Computed values

Sn2CO2, two-dimensional structure, biaxial in-plane strain ε = +6% | DFT (PBEsol) | electron affinity (EA): 6.12 eV
Ca2In (Pnma, orthorhombic), (001) in-plane biaxial strain of +1% | PBE+D3(BJ) | near-Fermi-level density of states (DOS, window half-width ≈ 0.4 eV): 0.781 states/eV per atom
AlGa2N3 (Cm, monoclinic) | DFT (PBE) (remark: doubtful: it includes the strain energy of another functional's geometry) | formation enthalpy: -0.76 eV/atom
Ti3CN2 (I4/mmm, tetragonal), keeping the Hf3CN2 lattice | DFT-LDA | theoretical band-gap energy: 0.00 eV
SiPb (P63mc, hexagonal), at a pressure of 2 GPa | DFT (PBEsol) | average volume per atom: 28.4 Å^3/atom
Cd3STe2 (Cm, monoclinic), (001) in-plane biaxial strain of +1.2% | HSE06@PBE | theoretical minimum direct band gap: 0.899 eV
IrPt7Ge2Si6 (Pm, monoclinic) | DFT (PBEsol) (remark: doubtful: it includes the strain energy of another functional's geometry) | formation enthalpy: -0.68 eV/atom
Co4NiSi10 (R-3m, rhombohedral) | SevenNet-0 (machine-learned potential) | bulk elastic modulus: 154 GPa
In3GaSe3S (P3m1, trigonal) | GW (G0W0 from PBE) | theoretical band-gap energy: 1.12 eV
Sr2AlTaTe6 (C2/m, monoclinic) | DFT (PBEsol) (remark: doubtful) | near-Fermi-level density of states (DOS, window half-width ≈ 0.2 eV): 0.265 states/eV per atom
forsterite (dimagnesium silicate) | DFT (PBE) | theoretical band-gap energy: 4.78 eV; vs experiment: band gap 8.7 eV (forsterite, 300 K, normal-incidence specular reflectance)
antifluorite dimagnesium silicide | MACE-MPA-0 (machine-learned potential) | Hill shear modulus: 32.66 GPa | polycrystalline Young's modulus (Hill): 80.36 GPa | elastic modulus C11: 98.82 GPa | elastic modulus C12: 25.11 GPa | elastic modulus C44: 30.12 GPa | Poisson's ratio (Voigt–Reuss–Hill average): 0.230; vs experiment: shear modulus 47.6 GPa (single crystal, isotropic average of measured single-crystal elastic constants), Young's modulus 120 GPa (antifluorite), C11 121 GPa, C12 22 GPa (single crystal, 298 K, adiabatic), C44 46.4 GPa, Poisson's ratio 0.18